Calculated properties

Task: estimate the r²SCAN+rVV10 result for SrCa2Sb2 in P-3m1.
Answer: modulus of the calcium nuclear quadrupole coupling e²Qq/h 0.801 MHz, highest ν_NQR(Ca) 0.172 MHz, electric field gradient Vzz at Sb 2.25 ×10²¹ V/m², Sb-site field-gradient asymmetry parameter 0.00, modulus of the antimony nuclear quadrupole coupling e²Qq/h 29.5 MHz and highest ν_NQR(Sb) 8.84 MHz

Q: What does DFT-r2SCAN give for tetragonal Ga3Au4Ba2Sb in P-4m2?
A: The real part of the dielectric function at 633 nm is -7.6 and the ε″(633 nm) is 22.

Task: estimate the DFT-r2SCAN result for trigonal Au6PdCa2 in P-3m1.
Answer: G-modulus 17.9 GPa, Young's modulus (Y) 50.8 GPa, negative ratio of transverse to axial strain 0.42, ρ 12.4 g/cm3, bulk modulus −V(∂P/∂V) 102 GPa and universal anisotropy 2.8

Task: estimate the r²SCAN+rVV10 result for rhombohedral NbSeF9 in R3.
Answer: volume per atom 14.7 Å3/atom
Measurements on it find a volume of 16.45 Å³/atom (diffraction).

Task: estimate the DFT-r2SCAN result for orthorhombic ZnZrSc2 in Imm2.
Answer: electric field gradient Vzz at Zr 11.7 ×10²¹ V/m², Zr-site field-gradient asymmetry parameter 0.07, modulus of the zirconium nuclear quadrupole coupling e²Qq/h 49.7 MHz, highest ν_NQR(Zr) 14.9 MHz, electric field gradient Vzz at Zn 0.62 ×10²¹ V/m² and Zn-site field-gradient asymmetry parameter 0.48

Task: estimate the r²SCAN+rVV10 result for orthorhombic Cd4Te3S in Pmn2_1.
Answer: K0 47 GPa

Task: estimate the DFT-r2SCAN result for Fr2PdO2 in Immm.
Answer: ΔEf -0.91 eV atom⁻¹

Task: estimate the r²SCAN+rVV10 result for C15H13ClN2S in P-1.
Answer: electric field gradient Vzz at S -27.0 ×10²¹ V/m², S-site field-gradient asymmetry parameter 0.64, modulus of the sulfur nuclear quadrupole coupling e²Qq/h 45.3 MHz, highest ν_NQR(S) 24.1 MHz, electric field gradient Vzz at Cl 34.3 ×10²¹ V/m² and Cl-site field-gradient asymmetry parameter 0.12

Task: estimate the DFT-r2SCAN result for tetragonal Bi3CuPd12 in P4/mmm.
Answer: DOS at the Fermi level (SOC included) 0.46 per eV per atom

Task: estimate the DFT-r2SCAN result for hexagonal SnAg2La in P6_3/mmc.
Answer: average interband contribution to Im(ε) in the 800–2500 nm range 23

Task: estimate the DFT-r2SCAN result for tetragonal CoLaSi3 in I4mm.
Answer: ΔEf -0.62 eV atom⁻¹

Task: estimate the DFT-r2SCAN result for orthorhombic PtV3N in Pmmm.
Answer: ħω_p 2.79 eV, root-mean-square Fermi velocity 2.75 ×10⁵ m/s, bulk resistivity × electron mean free path 18.6 ×10⁻¹⁶ Ω m², lowest plasma frequency ωp 2.61 eV, ωp,max 2.93 eV and product of resistivity and electron mean free path along the most favourable axis 16.0 ×10⁻¹⁶ Ω m²

Q: What does r²SCAN+rVV10 give for monoclinic CsCl4 in P2_1/c?
A: The effective hole mass parallel to b is 9.7 mₑ, the effective mass of holes at an angle of 4° to [10−1] is 9.9 mₑ and the effective mass of holes at an angle of 13° to [101] is 15 mₑ.

Task: estimate the r²SCAN+rVV10 result for Ba3Ce2ThBi6 in C2/m.
Answer: ħω_p 0.81 eV, root-mean-square Fermi velocity 1.91 ×10⁵ m/s, bulk resistivity × electron mean free path 156 ×10⁻¹⁶ Ω m², lowest plasma frequency ωp 0.78 eV, ωp,max 0.83 eV and product of resistivity and electron mean free path along the most favourable axis 149 ×10⁻¹⁶ Ω m²

Task: estimate the r²SCAN+rVV10 result for orthorhombic Pt2K3S4 in Cmcm.
Answer: calculated E_gap 0.00 eV

Task: estimate the DFT-r2SCAN result for tetragonal GaMnCo2 in P4/mmm.
Answer: mean Bader charge on cobalt atoms -0.38 e, mean Bader charge on manganese atoms 0.51 e and mean Bader charge on gallium atoms 0.26 e